monoclinic SnCa$_2$Sr$_4$GeSe$_8$ (C2/m), +2.4% shear strain between [001] and [010] by HSE06 -> computed E$_g$ 2.28 eV
fluorite-type In$_2$Au, +5.4% shear strain between [001] and [110] by OFR2 (remark: doubtful) -> strain energy per atom 3.817 meV atom⁻¹
orthorhombic bismuth niobate (Cmc2$_1$), -2% uniaxial strain along [010] by PBEsol -> computed minimum direct band gap 2.745 eV [experiment: unstrained BiNbO4 (P-1): band gap 3.36 eV (powder, diffuse reflectance)]
monoclinic Sn$_2$MnO$_2$Cl$_2$ (C2/m), spins up-up-down by PBEsol+SOC -> net magnetization 0.24 μB per atom
cubic TaBiSr$_2$O$_6$ (Fm-3m) by PBEsol -> lowest zone-center optical phonon frequency (negative if imaginary) -206.2 cm^-1
tetragonal MoZrSi (I4/mmm) by HSE06 (remark: doubtful: it includes the strain energy of another functional's geometry) -> ΔE relative to Pnma 92.89 meV atom⁻¹
triclinic CdZnCu$_4$Si$_2$S$_4$Se$_4$ (P1), -1% uniaxial strain along [010] by r2SCAN -> cell length a 6.566 Å, lattice constant b 6.565 Å, lattice parameter c 7.785 Å, ρ 4.842 g/cc, mean nearest-neighbour distance 2.256 Å, distance from sulfur to the closest atom in its first coordination shell 2.136 Å
trigonal ThLi$_2$As$_2$ (P-3m1) by PBEsol -> bulk modulus K 56 GPa
monoclinic WCr$_3$B$_4$ (Pc), -1.2% biaxial strain in the (001) plane by r2SCAN -> density of states N(E) averaged over approximately E$_F$ ± 0.4 eV 0.523 states/eV per atom, strain energy per atom 5.644 meV atom⁻¹, mean in-plane stress (negative in compression) -8.641 GPa
trigonal Zn$_5$Mg$_3$S$_6$Se$_2$ (P3m1), on the lattice of Cd3Zn5S6Se2 by r2SCAN -> hole effective mass (harmonic mean over directions) 0.495 m_0
cubic Cu$_4$Cd$_3$GeBi$_4$ (P-43m) by PBEsol+D3(BJ) -> density of states N(E) averaged over approximately E$_F$ ± 0.4 eV 0.357 states/eV per atom
tetragonal Cu$_4$HgS$_5$ (I-4) by PBEsol+D3 -> volume 18.0 Å³/atom
tetragonal magnesium metastannate (P4mm) by LDA -> computed minimum direct band gap 1.375 eV
orthorhombic Rh$_2$Ta (Cmmm) by revTPSS -> density of states N(E) averaged over approximately E$_F$ ± 0.2 eV 0.503 states/eV per atom
fcc ruthenium, -1% biaxial strain in the (111) plane by PBEsol -> density of states N(E) averaged over approximately E$_F$ ± 0.2 eV 1.028 states/eV per atom, mean magnitude of the group velocity on the Fermi surface 7.034 10⁵ m/s, strain energy per atom 6.830 meV atom⁻¹, mean in-plane stress (negative in compression) -8.009 GPa
MoZrSeTe3 (P3m1), +0.75% shear strain between [11-20] and [0001] by r2SCAN+rVV10 -> density of states N(E) averaged over approximately E$_F$ ± 0.4 eV 0.274 states/eV per atom, strain energy per atom 0.053 meV atom⁻¹, shear component of the stress tensor 0.057 GPa
PbPtO3 (Cmcm) by r2SCAN -> volume 13.1 Å³/atom
Ag12Sn2BiP (I4/mmm) by PBEsol -> enthalpy of formation 0.05 eV/atom
hexagonal InHf$_3$ (P6$_3$/mmc) by HSE06 -> density of states N(E) averaged over approximately E$_F$ ± 0.2 eV 0.453 states/eV per atom
tetragonal NbVO$_5$ (P4/nmm) by rev-vdW-DF2 -> computed E$_g$ 1.30 eV
trigonal Bi$_2$K$_2$RbNa$_3$ (P3m1) by HSE06 -> computed E$_g$ 0.22 eV
tetragonal Cd$_2$RhV$_5$ (P-4m2) by r2SCAN -> computed E$_g$ 0.00 eV
monoclinic Zn$_2$Cu$_4$SiGeSe$_6$Te$_2$ (Pm), +5.4% shear strain between [010] and [100] by GAM (remark: doubtful: the gap is so narrow that the bands may be crossed or inverted) -> computed minimum direct band gap 0.143 eV
Mg4Zn3O7 (R-3m), -1% biaxial strain in the (0001) plane by rigid-ion Morse (force field) -> volume 9.2 Å³/atom